DFT results

As2BaRu in R-3m, rhombohedral by SevenNet-0 (machine-learned potential) (remark: doubtful: it relaxed to a cell whose proportions differ from the given one's by over 8%; without LO-TO splitting) → highest optical phonon frequency at Γ 166 cm⁻¹
CuGaRhTi in F-43m, cubic, -2.4% biaxial strain in the (111) plane by PET-OMat-S (machine-learned potential) (remark: without LO-TO splitting) → highest optical phonon frequency at Γ 243 cm⁻¹
AlGa2LaMg in I-4m2, tetragonal by HSE06 (remark: without LO-TO splitting) → highest optical phonon frequency at Γ 277 cm⁻¹
In2Rh3Sc2 in R-3m, rhombohedral by MACE-MPA-0 (machine-learned potential) (remark: without LO-TO splitting) → highest optical phonon frequency at Γ 208 cm⁻¹
Au3Zr2 in P4/nmm, tetragonal by r2SCAN (remark: without LO-TO splitting) → highest optical phonon frequency at Γ 219 cm⁻¹
CuHfInNi in F-43m, cubic, -3% biaxial strain in the (001) plane, other dimensions held by PET-OMat-S (machine-learned potential) (remark: without LO-TO splitting) → highest optical phonon frequency at Γ 203 cm⁻¹
AsIn2P in P3m1, trigonal by r2SCAN (remark: without LO-TO splitting) → highest optical phonon frequency at Γ 327 cm⁻¹
BCl2F in Cmcm, orthorhombic, at 1.5 GPa by optB88-vdW (remark: without LO-TO splitting) → highest optical phonon frequency at Γ 1185 cm⁻¹
SSc2 in P4/nmm, tetragonal by PBEsol (remark: without LO-TO splitting) → highest optical phonon frequency at Γ 370 cm⁻¹
CdHgS4Zn2 in Cm, monoclinic, at 4 GPa by Stillinger-Weber (force field) (remark: without LO-TO splitting) → highest optical phonon frequency at Γ 473 cm⁻¹
AlN4Sc2Y in R-3m, rhombohedral, +0.8% biaxial strain in the (10-10) plane by r2SCAN (remark: without LO-TO splitting) → highest optical phonon frequency at Γ 679 cm⁻¹
Ca2CdO6S in R-3, rhombohedral by PBEsol (remark: without LO-TO splitting) → highest optical phonon frequency at Γ 743 cm⁻¹
Al3GaW4Zr4 in Amm2, orthorhombic, on the lattice of Zr4Nb4Al3Ga by r2SCAN (remark: without LO-TO splitting) → highest optical phonon frequency at Γ 342 cm⁻¹
Hg4Se3S in Amm2, -4.5% uniaxial strain along [010] by N12 (remark: without LO-TO splitting) → highest optical phonon frequency at Γ 222 cm⁻¹
Ti3AlC in Pm-3m, +1.5% uniaxial strain along [110] by HSE06 (remark: without LO-TO splitting) → highest optical phonon frequency at Γ 723 cm⁻¹
CuSi2Ta in P4/nmm, tetragonal, on the lattice of HfCuSi2 by HSE06 (remark: without LO-TO splitting) → highest optical phonon frequency at Γ 340 cm⁻¹
AgF2 in P21/c, monoclinic, -0.5% biaxial strain in the (001) plane by PET-OMat-S (machine-learned potential) (remark: without LO-TO splitting) → highest optical phonon frequency at Γ 437 cm⁻¹
SO2 in P1 by PET-MAD-S 1.6+D3(BJ) (machine-learned potential) (remark: without LO-TO splitting) → highest optical phonon frequency at Γ 1310 cm⁻¹; vs measured: SO2 (Aea2): highest zone-centre phonon = 1322 cm⁻¹ (infrared absorption)
L21 AlCo2Mn, +1.6% biaxial strain in the (001) plane, other dimensions held by r2SCAN (remark: without LO-TO splitting) → highest optical phonon frequency at Γ 341 cm⁻¹
I3Li7O2 in I4/mmm, tetragonal by r2SCAN+D4 (remark: without LO-TO splitting) → highest optical phonon frequency at Γ 604 cm⁻¹
Al2Ca2Cd3Ga2Zn in C2, monoclinic, +1.5% shear strain between [001] and [010] by r2SCAN (remark: without LO-TO splitting) → highest optical phonon frequency at Γ 264 cm⁻¹
AgAlSr2 in Amm2, orthorhombic by PBEsol (remark: without LO-TO splitting) → highest optical phonon frequency at Γ 240 cm⁻¹
Ni5Ta in Cmmm, orthorhombic, -2.25% biaxial strain in the (001) plane by r2SCAN (remark: without LO-TO splitting) → highest optical phonon frequency at Γ 291 cm⁻¹
MoN3Y in Pmc21, orthorhombic by PBEsol (remark: without LO-TO splitting) → highest optical phonon frequency at Γ 904 cm⁻¹
FeNiV4 in P4/mmm, tetragonal by PET-OMat-S (machine-learned potential) (remark: without LO-TO splitting) → highest optical phonon frequency at Γ 318 cm⁻¹
Ba2HN2 in C2/c, monoclinic, +1% biaxial strain in the (001) plane by PBEsol (remark: without LO-TO splitting) → highest optical phonon frequency at Γ 1330 cm⁻¹
CdGe2O8Zn3 in R-3m, rhombohedral by PET-OMAD-S (machine-learned potential) (remark: without LO-TO splitting) → highest optical phonon frequency at Γ 715 cm⁻¹
Co2HfSc3 in Fmm2, orthorhombic by HSE06 (remark: without LO-TO splitting) → highest optical phonon frequency at Γ 248 cm⁻¹
α-IrV in Cmmm, orthorhombic, -1.5% uniaxial strain along [100], other dimensions held by PBEsol (remark: without LO-TO splitting) → highest optical phonon frequency at Γ 353 cm⁻¹
IInO6Sr in P312, trigonal, on the lattice of RaInO6I by r2SCAN (remark: without LO-TO splitting) → highest optical phonon frequency at Γ 652 cm⁻¹
Mg3Se2Te3Zn2 in R3m, rhombohedral, +1% biaxial strain in the (10-10) plane by r2SCAN (remark: without LO-TO splitting) → highest optical phonon frequency at Γ 315 cm⁻¹
BaCu2O2 in I41/amd, tetragonal, +4.5% shear strain between [100] and [001] by PBEsol (remark: without LO-TO splitting) → highest optical phonon frequency at Γ 611 cm⁻¹